InCuCs2Cl6 (#187) / DFT-HSE06 / calculated band gap Eg 1.42 eV
ordered In0.75Ga0.25P (#31) / DFT-HSE06 / calculated band gap Eg 1.66 eV; vs experimental value: In0.75Ga0.25P (P63mc): band gap 1.6 eV (nanostructure, 10 K, photoluminescence assigned to band-to-band emission)
Al2CaSbSe4 (#164) / r2SCAN+rVV10 / calculated band gap Eg 0.75 eV
Ca2I2O7 (#12) / DFT-HSE06 / calculated band gap Eg 4.08 eV
K3OCl (#167) / DFT-r2SCAN / calculated band gap Eg 1.54 eV
NiMn4W (#123) / DFT-r2SCAN / calculated band gap Eg 0.00 eV
TlSbO3 (#148) / DFT-HSE06 / calculated band gap Eg 3.27 eV
Sn2Cs2S5 (#5) / DFT-HSE06 / calculated band gap Eg 2.92 eV
Pt3Ni2La (#191) / DFT-r2SCAN / calculated band gap Eg 0.00 eV
hexagonal La2O2S (P-3m1) / DFT-HSE06 / calculated band gap Eg 4.13 eV
Ba2MgB2O6 (#166) / DFT-HSE06 / calculated band gap Eg 6.61 eV
CrLi2Cl4 (#65) / r2SCAN+U / calculated band gap Eg 1.34 eV
MoZnN2 (#160), start: HSE06 / GW (G₀W₀@HSE06) / calculated band gap Eg 0.22 eV
AuNa3O2 (#72) / DFT-HSE06 / calculated band gap Eg 2.44 eV
BaNbN2 (P4/nmm) / DFT-r2SCAN / calculated band gap Eg 0.00 eV
Be2V2ZrB2 (#65) / DFT-r2SCAN / calculated band gap Eg 0.00 eV